Calculated properties

MACE-MPA-0 (machine-learned potential) run on HfTiO4 (space group P4/nbm) finished: volume = 10.6 Å³/atom
DFT (PBEsol) run on ordered CuIn0.5Al1.5 (space group Fmm2) finished: lattice constant a = 4.963 Å, lattice constant b = 8.764 Å, lattice constant c = 8.667 Å, density = 5.689 g/cm³, mean distance to the nearest neighbour = 2.566 Å, shortest distance between two atoms = 2.481 Å
LAK run on ordered HfS0.25Se1.5Te0.25 (space group Pm), neutral native tellurium interstitial, 24 atoms per supercell finished: computed gap between filled and empty levels = 0.091 eV
r2SCAN meta-GGA run on ilmenite-type MgSiO3, (11-20) slab, 9.4 Å thick finished: ionization energy = 7.00 eV
MACE-MPA-0 (machine-learned potential) run on InAlO3 (space group Cm) finished: volume = 11.8 Å³/atom
DFT (PBE) run on reidite (ZrSiO4) (space group I41/a), (001) slab, 10.6 Å thick finished: electron affinity = 3.37 eV
SevenNet-l3i5 (machine-learned potential) run on ordered Ga0.75Al0.25P0.75As0.25 (space group R3m), neutral phosphorus antisite on the arsenic site, 32-site supercell, all Δμ = 0 relative to the elemental phases finished: defect formation energy = -0.22 eV
r2SCAN+D3(BJ) run on stannite Cu2CdGeSe4, neutral vacancy on the germanium sublattice, 32 atoms per supercell finished: largest spin moment on one atom = 0.003 μB
r2SCAN meta-GGA run on RuIr5 (space group C2/m), (010) slab, 4.0 Å thick finished: work function = 4.78 eV
DFT (PBEsol) run on monoclinic ZrO2 (space group P21/c), (010) slab, 5.2 Å thick finished: surface energy = 2.43 J/m2; vs lab value: ZrO2 (monoclinic, P21/c): mean surface energy = 1.9 J/m² (surface enthalpy, derived from calorimetric data)
HSE06 hybrid DFT run on ZrS2, sheet finished: computed widest gap near the Fermi level = 1.916 eV, computed gap between filled and empty levels = 1.916 eV
WC run on RuAl2 (space group I4/mmm), (110) surface, 4.4 Å film (remark: doubtful: it includes the strain energy of another functional's geometry) finished: surface energy = 1.97 J/m2
HSE06 hybrid DFT run on WMoS4 (space group C2/m) finished: computed smallest direct gap = 2.161 eV; vs lab value: WMoS4 (alloy, P63/mmc): smallest direct gap = 1.92 eV (80 K, reflectance)
DFT (PBEsol) run on InGa2P2As (space group Imm2) finished: volume = 22.6 Å³/atom
DFT (PBE) run on ordered Mg0.5Cd0.5Te (space group P3m1), (11-20) slab, 4.5 Å thick finished: ionization energy = 5.75 eV
AM05 run on LaNi2Ge2 (space group I4/mmm), (100) surface, 6.2 Å film finished: surface energy = 1.61 J/m2
RPBE run on In3P2As (space group Imm2) finished: lowest optical phonon at the zone centre (negative if imaginary) = 58.38 cm⁻¹
DFT (PBE) run on Ni2Si (space group Pnma), (100) slab, 4.9 Å thick finished: work function = 4.88 eV; vs lab value: Ni2Si (Pnma): work function = 4.94 eV
MACE-MPA-0 (machine-learned potential) run on ordered In0.8Ga0.2As0.8Sb0.2 (space group Cm), neutral vacancy on the arsenic sublattice (site 3 of 4), 30-site supercell, all Δμ = 0 relative to the elemental phases finished: defect formation energy = 1.93 eV
MACE-MPA-0 (machine-learned potential) run on TaWSe4 (space group Pmmn), sheet, 1-layer (remark: doubtful: it includes the strain energy of another functional's geometry) finished: energy of formation = -0.71 eV/atom
MACE-MPA-0 (machine-learned potential) run on orthorhombic ZnSiN2 (space group Pna21), (100) surface, 5.2 Å film finished: surface energy = 1.68 J/m2
r2SCAN+D3(BJ) run on ordered W0.5Mo0.5SSe (space group P-3m1), niobium on the tungsten site, 1-in-6 replacement finished: substitution energy = -1.07 eV
DFT (PBE) run on atokite (Pd3Sn), (111) slab, 4.7 Å thick finished: work function = 4.85 eV
PBE+D3(BJ) run on Ga2TeSe (space group P3m1), Sb substituting for Se (site 3 of 4), 1 in 12 finished: substitution energy = 1.37 eV